First-principles data

With DFT-HSE06, we obtain for CsCl-type AlRh (-2% [110] uniaxial strain) (remark: without LO-TO splitting) a top optical phonon of 309 cm-1. With DFT-PBEsol, we obtain for Co2FeGa (#225) (+0.8% isotropic strain within the (001) plane) (remark: without LO-TO splitting) a top optical phonon of 263 cm-1. Calculations on Rh3Sn (I4/mmm) with DFT-PBEsol (remark: without LO-TO splitting) yield a top optical phonon of 226 cm-1. With rVV10, we obtain for GaInS3 (#36) (-3% strain along [100], no Poisson relaxation) (remark: without LO-TO splitting) a top optical phonon of 367 cm-1. With DFT-PBEsol, we obtain for CdO6SiY2 (#148) (remark: without LO-TO splitting) a top optical phonon of 717 cm-1. Calculations on YPt2Al (P63/mmc) with DFT-PBEsol (remark: without LO-TO splitting) yield a top optical phonon of 303 cm-1. In the lab, Cu3S4Sb (I-42m) shows a highest zone-centre phonon of 344 cm⁻¹ (film, Raman). Calculations on famatinite Cu3S4Sb (#121) (-2% [100] uniaxial strain) with DFT-PBEsol (remark: without LO-TO splitting) yield a top optical phonon of 309 cm-1. With DFT-PBEsol, we obtain for FeSn3Ti2 (#65) (remark: not the ground state; without LO-TO splitting) a top optical phonon of 296 cm-1. Calculations on CPbV2 (#194) with DFT-r2SCAN (remark: without LO-TO splitting) yield a top optical phonon of 675 cm-1. With PET-OMat-S (machine-learned potential), we obtain for ordered Zn0.2Cd0.8S0.4Se0.6 (#44) (remark: without LO-TO splitting) a top optical phonon of 270 cm-1. With DFT-PBEsol, we obtain for Al3AsBP3 (#25) (remark: without LO-TO splitting) a top optical phonon of 641 cm-1. Calculations on Mg2PbSc (#123) with DFT-HSE06 (remark: without LO-TO splitting) yield a top optical phonon of 256 cm-1. With DFT-r2SCAN, we obtain for AgF2Li (#194) (remark: without LO-TO splitting) a top optical phonon of 574 cm-1. With DFT (LDA), we obtain for CoTe5 (#10) (remark: without LO-TO splitting) a top optical phonon of 238 cm-1. With DFT-PBEsol, we obtain for ordered Mg0.5Cd0.25Zn0.25Se (#111) (lattice parameters set to Mg2CdZnS4 values) (remark: without LO-TO splitting) a top optical phonon of 369 cm-1. With DFT-r2SCAN, we obtain for CsNbO3 (#160) (remark: without LO-TO splitting) a top optical phonon of 682 cm-1. With DFT-PBEsol, we obtain for BaNa4Sb2 (#166) (lattice parameters set to Na4BaAs2 values) (remark: without LO-TO splitting) a top optical phonon of 246 cm-1. With HISS, we obtain for AlNiSc2 (#25) (remark: without LO-TO splitting) a top optical phonon of 383 cm-1. With MACE-MPA-0 (machine-learned potential), we obtain for PbZn4S2Se3 (R3m) (remark: without LO-TO splitting) a top optical phonon of 307 cm-1. With PET-OMAD-S (machine-learned potential), we obtain for AsRuSe (#14) (remark: without LO-TO splitting) a top optical phonon of 305 cm-1. Calculations on PtTa (#38) with MACE-MPA-0 (machine-learned potential) (remark: without LO-TO splitting) yield a top optical phonon of 135 cm-1. Calculations on NbSiTi (#107) with MACE-MPA-0 (machine-learned potential) (remark: without LO-TO splitting) yield a top optical phonon of 279 cm-1. With EAM (force field), we obtain for TaW3 (#63) (remark: without LO-TO splitting) a top optical phonon of 220 cm-1. Calculations on SSb3Sc4 (#65) (lattice parameters set to Sc4As3S values) with DFT-HSE06 (remark: without LO-TO splitting) yield a top optical phonon of 340 cm-1.